First-principles data

formula, space group, case, functional, remark, result, measured
cubic Sn3ScN4, "Pm-3m, cubic", -, DFT-PBE, -, lowest zone-center optical phonon frequency (negative if imaginary) 79.63 cm⁻¹, -
tetragonal HfVCN, "P4/mmm, tetragonal", -, SevenNet-l3i5 (machine-learned potential), -, bulk elastic modulus 301 GPa, -
orthorhombic ordered Mg0.75Zn0.25O, "Cmmm, orthorhombic", -, rigid-ion Morse (force field), without LO-TO splitting, highest phonon wavenumber at q = 0 (without LO–TO splitting) 704 cm⁻¹, -
V6AlIn, Pm-3, -, SevenNet-l3i5 (machine-learned potential), -, lowest zone-center optical phonon frequency (negative if imaginary) 109.1 cm⁻¹, -
tetragonal GaInAlN3, "I4mm, tetragonal", -, SevenNet-l3i5 (machine-learned potential), -, c44 75.74 GPa; VRH Poisson's ratio 0.315; polycrystalline longitudinal sound velocity 6.604 km/s; transverse wave speed cT in a polycrystalline solid 3.433 km/s; Debye temperature ΘD from the average sound velocity 509.1 K, -
tetragonal InYN2, "P4/nmm, tetragonal", -, DFT-HSE06, -, calculated energy band gap 1.66 eV, -
orthorhombic Nb2CN, "Cmmm, orthorhombic", "chemically ordered, P4/mmm", PET-OMAD-S (machine-learned potential), -, V/N 10.7 Å³ per atom, -
tetragonal NiSi2 (nickel disilicide), "I4/mcm, tetragonal", "(001)-plane biaxial strain: +2.4%, cell clamped out of plane", DFT (LDA), -, density of states within about 0.2 eV of the Fermi energy 0.357 states/eV per atom; elastic strain energy 18.35 meV per atom; mean in-plane normal stress in the tension-positive convention 9.591 GPa, -
Cd2HfZrO6, P4/mmm, -, r2SCAN+rVV10, doubtful, density of states within about 0.2 eV of the Fermi energy 0.037 states/eV per atom, -
orthorhombic NiPt2Co, "Pmmm, orthorhombic", (001) in-plane biaxial strain of -1.5%, DFT-PBEsol, -, magnetic moment 0.83 μB/atom, -
rhombohedral Ge2SiC, "R3m, rhombohedral", pressure: 12 GPa, revTPSS, -, calculated energy band gap 0.00 eV, -
ReSnS4, -, two-dimensional structure, DFT-PBE, -, work function φ 5.51 eV, -
ZrHfO4, P-4m2, -, DFT-PBE, -, static k value 137.8, "Hf0.5Zr0.5O2 (orthorhombic Pca2_1 (ferroelectric), Pca21): static permittivity 32 (film, 10 nm, 300 K, capacitance-electric field measurement)"
AlN (aluminium nitride), -, uniaxial strain ∥ [0001]: +1%, PET-OMat-S (machine-learned potential), -, elastic strain energy 1.063 meV per atom; uniaxial stress (tension positive) 3.307 GPa, -
tetragonal AgInMo2O8 (silver indium molybdate), "I-4, tetragonal", -, DFT-PBE, -, enthalpy of formation -1.63 eV/atom, -
tetragonal SrN2 (strontium pernitride), "I4/mmm, tetragonal", using the CaN2 cell parameters, PET-OMAD-S (machine-learned potential), -, lowest zone-center optical phonon frequency (negative if imaginary) 332.7 cm⁻¹, -